Computed values

r2SCAN+rVV10 run on tetragonal TiAl3(001) covered by cubic Ba3SnO(100), lattice match 2 finished: work of separation = 1.76 J/m², shortest distance across = 1.93 Å, contact potential = -1.70 eV
r2SCAN+rVV10 run on trigonal SrMg2Bi2(0001) covered by cubic Xe(111) finished: work of separation = 0.155 J/m², shortest distance across = 3.54 Å, interface dipole = -0.333 eV
r2SCAN+rVV10 with HSE06 band edges run on orthorhombic YGe(010)/orthorhombic CaBr2(010) (remark: this method failed a lab check: a barrier's change between two metals on one substrate) finished: electron barrier = 0.676 eV, hole barrier = 5.21 eV
HSE06 + spin-orbit coupling run on InAs0.25P0.75/Al0.25Ga0.75Sb on Al0.25Ga0.75Sb(110) finished: electron barrier from the first layer into the second = 0.944 eV, hole barrier from the first layer into the second = -0.674 eV, computed first layer's gap = 0.598 eV, computed second layer's gap = 0.867 eV
r2SCAN+rVV10 with HSE06 band edges run on monoclinic Li3TaO4(001) covered by cubic NaBr(100) finished: valence offset (film less substrate) = 0.983 eV, conduction offset (film less substrate) = 0.163 eV
r2SCAN+rVV10 run on Fm-3m HfC(100) on P6/mmm YSi2(10-10) finished: work of separation = 1.92 J/m², shortest distance across = 1.84 Å, contact potential = -0.421 eV
r2SCAN+rVV10 run on wurtzite BN finished: formation energy = -1.35 eV per atom [experiment: formation enthalpy -263.2 kJ/mol (powder, 298.15 K, fluorine bomb calorimetry)]
r2SCAN+rVV10 run on β-Ba2TiO4(001) covered by cubic CaS(100) finished: work of separation = 0.626 J/m², shortest distance across = 2.34 Å, interface dipole = 1.43 eV
r2SCAN run on cubic Co3FeSi8 (#221) finished: volume = 12.6 Å³ per atom
r2SCAN+rVV10 with HSE06 band edges run on hexagonal CdSe(10-10) covered by cubic RbCaF3(100) finished: valence offset (film less substrate) = -3.73 eV, conduction offset (film less substrate) = 3.53 eV
r2SCAN with HSE06 band edges run on interface between La and BAs(110) (remark: this method failed a lab check: a barrier's change between two contacts on one III–V crystal; this method failed a lab check: a barrier's change between two nitrides or other such compounds on Si or Ge) finished: electron barrier = 1.44 eV, hole barrier = 0.322 eV
r2SCAN+rVV10 with HSE06 band edges run on orthorhombic Si2N2O(010) covered by hexagonal AlN(10-10), lattice match 4 finished: valence offset (film less substrate) = 0.170 eV, conduction offset (film less substrate) = -0.836 eV
r2SCAN run on Zr12O13 (C2) finished: bulk modulus = 211 GPa
r2SCAN+rVV10 run on cubic CsF(100) covered by fcc Pt(100) finished: shortest distance across = 2.15 Å, interface dipole = 2.98 eV
r2SCAN+rVV10 run on orthorhombic AlGaN2(100) [wurtzite (11-20)] covered by β-Ta2N(10-10) finished: shortest distance across = 2.01 Å, interface dipole = -0.408 eV
r2SCAN run on rhombohedral Al2Nb4ZrC3 (#166) finished: volume = 14.3 Å³ per atom